DFT-r2SCAN gives Co2 Mg2 Y1 in Cmcm, orthorhombic a cell volume per atom of 19 A^3/atom.
r²SCAN+U predicts that Ba2 Co2 O5 in C2, monoclinic has a cell volume per atom of 16 A^3/atom.
DFT-r2SCAN predicts that CaYMn2O6 in P21/m has a cell volume per atom of 11 A^3/atom.
r²SCAN+rVV10 gives BaSc2Se4 in Cmcm a cell volume per atom of 26 A^3/atom.
DFT-r2SCAN predicts that Ni1 Sb3 Zr5 in P63/mcm, hexagonal has a cell volume per atom of 21 A^3/atom.
HSEsol predicts that Cu4 S4 Ti1 in I-42m, tetragonal has a cell volume per atom of 18 A^3/atom.
r²SCAN+rVV10 gives Pd1 Sb1 U1 in P63/mmc, hexagonal a cell volume per atom of 23 A^3/atom.
DFT-PBE predicts that Cs3 I1 O1 in P63/mmc, hexagonal has a cell volume per atom of 44 A^3/atom.
r²SCAN+rVV10 predicts that As2 Li2 Sr1 in P21/m, monoclinic has a cell volume per atom of 20 A^3/atom.
DFT-PBE gives B6 Cr1 Sc1 V1 in Pmma, orthorhombic a cell volume per atom of 9 A^3/atom.
DFT-PBE gives Ba2 Lu1 O6 Pa1 in Fm-3m, cubic a cell volume per atom of 17 A^3/atom.
r²SCAN+U predicts that Al1 Bi2 Cr1 O6 in Pc, monoclinic has a cell volume per atom of 12 A^3/atom.
r²SCAN+D4 predicts that Si3H3OBr7·H2O in P1, triclinic has a cell volume per atom of 25 A^3/atom.
In the lab, Si (Fd-3m) shows a volume of 20.02 Å³/atom (300 K, diffraction). DFT-r2SCAN predicts that Si in Im-3m, cubic has a cell volume per atom of 25 A^3/atom.
DFT-r2SCAN gives CsCeTa2O7 in P4/mmm a cell volume per atom of 16 A^3/atom.
DFT-r2SCAN predicts that Gd1 Rh2 S1 in Cmcm, orthorhombic has a cell volume per atom of 19 A^3/atom.
Measurements on KLiSe (P4/nmm) find a volume of 24.62 Å³/atom (diffraction). DFT-HSE06 predicts that KLiSe in Pnma has a cell volume per atom of 27 A^3/atom.
r²SCAN+rVV10 predicts that La1 Lu1 S2 Se1 in Cmc21, orthorhombic has a cell volume per atom of 24 A^3/atom.
DFT-r2SCAN predicts that Au2 Ca1 Mg1 in Fm-3m, cubic has a cell volume per atom of 21 A^3/atom.
r²SCAN+rVV10 predicts that CuH2F4 in P21/c has a cell volume per atom of 9 A^3/atom.
When Dy1 Pd1 Sn1 (Pnma) is measured, the volume is 21.63 Å³/atom (diffraction). DFT-PBE gives Dy1 Pd1 Sn1 in Pnma, orthorhombic a cell volume per atom of 22 A^3/atom.
DFT-r2SCAN gives Li4Ir3SnC in P3 a cell volume per atom of 14 A^3/atom.
In experiments on MoCl2 (Cmce), the volume is 24.79 Å³/atom (diffraction). r²SCAN+U+rVV10 predicts that MoCl2 in C2/m has a cell volume per atom of 26 A^3/atom.
DFT-r2SCAN gives Be1 Br1 F4 Li3 in R3m, rhombohedral a cell volume per atom of 14 A^3/atom.
DFT-r2SCAN gives F6 Mg1 Tl2 in Imma, orthorhombic a cell volume per atom of 18 A^3/atom.
DFT-r2SCAN predicts that Zr5In3Ga in P63/mcm has a cell volume per atom of 22 A^3/atom.
DFT-r2SCAN predicts that Bi1 Pb1 Ti6 in Pm-3, cubic has a cell volume per atom of 19 A^3/atom.
DFT-HSE06 predicts that Cl1 O1 Rb3 in I4/mcm, tetragonal has a cell volume per atom of 32 A^3/atom.
In experiments on Ca1 Na2 O4 Si1 (P213), the volume is 13.08 Å³/atom (diffraction). DFT-r2SCAN gives Ca1 Na2 O4 Si1 in I-4, tetragonal a cell volume per atom of 14 A^3/atom.
DFT-r2SCAN gives UFeSi2 in Cmcm a cell volume per atom of 16 A^3/atom.
DFT-r2SCAN gives Ba1 Cd1 Sn1 in C2/m, monoclinic a cell volume per atom of 32 A^3/atom.
DFT-r2SCAN predicts that AcPdBi in F-43m has a cell volume per atom of 30 A^3/atom.